DFT results

| formula | space group | system | experimental value | theory | remark | result |
|---|---|---|---|---|---|---|
| GaAlB3N5 | R3m | +0.75% biaxial strain in the (0001) plane | - | r2SCAN | - | energy relative to the unstrained cell 1.739 meV/atom; mean in-plane stress, positive in tension 4.661 GPa |
| InTlSr2Br5Cl | P1 | - | - | PBEsol | - | shear modulus (Hill average) 4.93 GPa; Young's modulus (Hill average) 13.60 GPa; highest zone-centre vibration of the computed cell 203.9 cm⁻¹; energy of mixing from Sr2TlInBr6 and Sr2TlInCl6 in the R3 structure 0.598 meV/atom; Poisson's ratio (Hill average) 0.378; longitudinal speed of sound in a polycrystal 2.450 km/s |
| AGS | P3m1 | - | AgGaS2 (I-42d): static permittivity 8.41 (average over crystal directions) | LDA | doubtful | static dielectric constant 28.6 |
| ordered In0.375Ga0.625P0.25As0.75 | R3m | - | - | PBEsol | - | calculated band gap 0.00 eV |
| zincblende cadmium(II) selenide | - | biaxially strained by +2% in the (110) plane, cell otherwise fixed | unstrained CdSe (sphalerite, F-43m): band gap 1.7 eV (300 K, direct) | AM05 | - | calculated band gap 0.51 eV |
| Sc2BaSnO6 | R3 | - | - | r2SCAN | - | calculated band gap 3.68 eV |
| ordered Ga1.5Al1.5NSb2 | P3m1 | - | - | PBEsol | - | volume 22.6 Å³/atom |
| ordered NbTiGe0.5Si0.5 | P4mm | - | - | r2SCAN | - | volume 16.0 Å³/atom |
| InHfTe2 | R-3m | - | - | SevenNet-l3i5 (machine-learned potential) | - | lowest optical phonon at the zone centre (negative if imaginary) 15.41 cm⁻¹ |
| GaIr2Ti | Fm-3m | - | - | HSE06 | - | lowest optical phonon at the zone centre (negative if imaginary) -32.93 cm⁻¹ |
| PbSi3Ge4 | R3m | - | - | HSE06 | - | density of states within about 0.2 eV of the Fermi level 0.090 states/eV per atom |
| Ba2PSbO6 | Fm-3m | - | - | LDA | - | mean electron effective mass 0.39 m_e |
| ordered In0.6Al0.4P0.8Sb0.2 | Imm2 | - | - | HSE06 | - | volume 25.1 Å³/atom |
| CdI2-type silicon(IV) sulfide | - | uniaxial [11-20] strain of -0.5% | unstrained SiS2 (orthorhombic, Ibam): density 2.04 g/cm³ | HSE06+D3 | - | lattice constant a 3.256 Å; lattice constant c 5.971 Å; density 2.802 g/cm³; mean distance to the nearest neighbour 2.283 Å; shortest distance from S to its first shell of neighbours 2.283 Å; longest distance from S to its first shell of neighbours 2.291 Å |
| LaAu5 | P4/mmm | - | - | PBEsol | - | volume 19.8 Å³/atom |
| ordered Mg0.5Zn0.5GeAs2 | Pc | - | - | PBEsol | - | calculated band gap 0.40 eV |
| Sc2AsPSe8 | C2 | - | - | HSE06+D3(BJ) | doubtful | hole mass (harmonic mean over directions) 0.558 m_e |
| CaAgI2Br | C2 | - | - | SevenNet-0+D3(BJ) (machine-learned potential) | - | volume 32.6 Å³/atom |
| InGa4As2Sb3 | R3m | - | - | r2SCAN | - | lattice constant a 4.272 Å; lattice constant c 52.29 Å; density 5.478 g/cm³; mean distance to the nearest neighbour 2.562 Å; shortest distance from In to its first shell of neighbours 2.630 Å; longest distance from In to its first shell of neighbours 2.835 Å |
| AlZn3 | Pm-3m | - | - | PBEsol | - | volume 14.8 Å³/atom |
| TiRb2Cl4Br2 | I4/m | in the Rb2ZrCl4Br2 lattice | - | HSE06 | - | mean distance to the nearest neighbour 2.643 Å; mean distance from the Ti site to its 6 nearest neighbours 2.402 Å |
| RhZnAl4 | I41/amd | - | - | SevenNet-0 (machine-learned potential) | - | lowest optical phonon at the zone centre (negative if imaginary) 73.69 cm⁻¹ |
| Zn3Cd2In2S8 | F222 | -3.6% biaxial strain in the (001) plane | - | HSE06 | - | calculated smallest direct gap 2.297 eV; energy relative to the unstrained cell 14.04 meV/atom; mean in-plane stress, positive in tension -2.783 GPa |
| LiSr2AgO4 | P4/mmm | - | - | HSE03+SOC | without LO-TO splitting | highest zone-center phonon frequency 599 cm-1 |